C2H9MnNO7P2 (Cc): theory against experiment

### Volume
| source | value | notes |
|---|---|---|
| r²SCAN+U+rVV10 | 8.57 Å³/atom | calculated |
| experiment | 8.79 Å³/atom | diffraction |